Relaxed structures from a DFT study of Ir on Si's site in Si3N4 (P63/m)

They can include metastable forms and reference structures, such as a clean host or a free molecule. Learned potentials proposed many of the starting structures, and made any amorphous part.

A periodic cell (IrN48Si35, charge -3), relaxed in DD-RSH-CAM with forces of up to 0.18 eV/Å left:
84
Lattice="3.8028 -6.5866 5.8122 -7.6055 0 5.8122 -3.8028 -6.5866 -5.8122" pbc="T T T"
N -2.789 -8.715 -2.17
Si -6.006 -8.071 -2.161
N -6.24 -6.368 -2.152
N -2.413 -4.593 -2.008
N -1.06 -10.987 -0.845
N -8.94 -6.711 -0.803
Si -3.582 -9.241 -0.707
N -5.183 -8.524 -0.704
N -1.363 -6.818 -0.661
Si -6.247 -5.388 -0.717
N -4.826 -4.39 -0.663
N -1.352 -1.935 -0.714
Si -1.566 -5.101 -0.64
N -7.68 -8.666 0.719
N -2.777 -8.741 0.737
Si -6.075 -8.059 0.738
Si -9.224 -7.499 0.742
N -6.202 -6.325 0.744
N -3.77 -2.185 0.74
Si -2.187 -1.465 0.737
N 0.108 -8.815 0.757
Si -1.27 -7.856 0.751
N -10.798 -6.299 0.756
N -2.415 -4.628 0.791
Si -3.996 -3.905 0.753
Si -5.391 -11.628 2.113
Si -2.391 -11.968 2.199
N -3.81 -10.955 2.156
Si -3.586 -9.244 2.175
N -5.177 -8.512 2.174
N -1.375 -6.818 2.187
Si -6.256 -5.392 2.198
Si 1.417 -5.403 2.19
Si -1.571 -5.102 2.21
N -4.826 -4.385 2.196
N 0.003 -4.39 2.209
N -7.609 -4.325 2.225
Si 0.217 -2.674 2.198
Si -7.372 -2.627 2.2
N -1.363 -1.942 2.196
N -1.056 -10.995 2.329
N -8.909 -6.709 2.286
Si -9.256 -4.961 2.283
N -6.219 -11.15 3.5
Si -7.818 -10.481 3.641
N -7.581 -8.758 3.636
N -2.782 -8.724 3.632
Si -6.004 -8.08 3.641
Si 1.597 -8.082 3.639
Si -1.35 -7.749 3.636
N 1.37 -6.374 3.625
N -6.172 -6.345 3.648
N -2.433 -4.629 3.633
Si -4.006 -3.892 3.632
N -3.782 -2.185 3.614
Si -5.146 -1.115 3.628
Si -0.209 -10.507 3.664
N 0.024 -8.78 3.684
Si -8.948 -7.718 3.667
N -6.556 -2.149 3.658
Si -5.46 -11.545 5.012
N -3.813 -10.919 5.072
Si -3.579 -9.222 5.086
N -5.131 -8.483 5.086
N -1.406 -6.781 5.085
Si -6.193 -5.406 5.105
Si 1.416 -5.379 5.078
Si -1.594 -5.048 5.084
N -7.591 -4.389 5.124
N -4.815 -4.361 5.075
N -0.017 -4.37 5.082
Si -7.382 -2.672 5.105
N -2.761 -8.74 6.545
Si -1.35 -7.733 6.532
N -6.139 -6.341 6.548
N 1.372 -6.345 6.544
N -2.453 -4.567 6.498
Si -4.042 -3.79 6.531
Ir -7.088 -11.06 6.563
Si -6.006 -8.092 6.551
N -6.558 -2.258 6.559
N -5.125 -8.484 8.015
N -1.404 -6.778 7.962
N -4.819 -4.355 7.962
